* Hg$_2$Be$_3$S$_4$Se (I$\bar{4}$m2): hybrid DFT (HSE06) calculated band gap 2.40 eV
* SnSb4Se7 (P-3m1): DFT (LDA) formation energy -0.29 eV/atom
* rutile SnO2 (P42/mnm): evGW@r2SCAN (remark: doubtful: differences from other cells or methods may come from unequal k-meshes, smearings or other settings) calculated smallest direct gap 3.599 eV; vs observed: band gap = 3.5 eV (n-type electrode)
* Al$_8$AsP$_3$Sb$_4$ (C2): SOGGA11 (remark: doubtful) mean electron effective mass 0.28 m_e
* BaOsF$_6$ (R$\bar{3}$m), pressurized to 2.5 GPa: hybrid DFT (HSE06) change in volume -4.269 %
* Ga8AsP3Sb4 (C2), on the lattice of Al8AsP3Sb4: SOGGA11 calculated band gap 0.72 eV
* Mg$_2$LaTaO$_6$ (R$\bar{3}$): DFT (r2SCAN) formation energy -3.20 eV/atom
* VRh$_3$ (P6$_3$/mmc): DFT (r2SCAN) volume 13.5 Å³/atom; vs observed: VRh3 (Pm-3m): volume = 13.55 Å³/atom (diffraction)
* ordered Mg$_{0.875}$Zn$_{0.125}$ (P$\bar{6}$m2), uniaxial strain ∥ [1$\bar{1}$00]: +1%: SevenNet-0 (machine-learned potential) volume 21.8 Å³/atom
* Pb$_3$SnS$_4$ (C2/m), ordered C2/m structure with 46% unlike-atom pairs: SCAN (remark: doubtful: the gap is so narrow that the bands may be crossed or inverted) calculated band gap 0.10 eV
* infinite-layer SrCuO2 (P4/mmm): RPA@r2SCAN formation energy -1.92 eV/atom
* SrRuO3 (I4/mcm): DFT (LDA) net magnetic moment 0.26 μB/atom; vs observed: SrRuO3 (orthorhombic perovskite, Pnma): saturation moment per atom = 0.28 μB